[HSE06] Ga5N4Sb (I-4m2): volume = 14.4 Å³ per atom
[MACE-MPA-0 (machine-learned potential)] HfTaPt4 (Cmmm): volume = 16.9 Å³ per atom
[r2SCAN] Ge3SSeTe (Cm): volume = 24.6 Å³ per atom
[LDA] AgCd2AlTe4 (I-42m), under 6 GPa pressure: volume = 28.5 Å³ per atom
[PBE0] In2O3 (C2/m): volume = 12.2 Å³ per atom; vs measured: In2O3 (R-3c): volume = 12.61 Å³/atom (diffraction)
[HISS] Cu2CdSnSSe3 (Cm), +3% uniaxial strain along [010]: volume = 23.9 Å³ per atom
[PBEsol] Ga2AlNP2 (I-4m2), -1.2% biaxial strain in the (001) plane: volume = 16.7 Å³ per atom
[r2SCAN] Au2AsPO8 (C2): volume = 14.7 Å³ per atom
[HSE06] Ba2LaRuO6 (P-1) (remark: not the ground state): volume = 15.5 Å³ per atom; vs measured: volume = 15.59 Å³/atom (diffraction)
[MS2] YZn4Ag (F-43m): volume = 16.8 Å³ per atom
[HSE06] TaSiP2 (Amm2): volume = 15.5 Å³ per atom
[vdW-DF2] ZnCd2S2Se (Imm2): volume = 27.1 Å³ per atom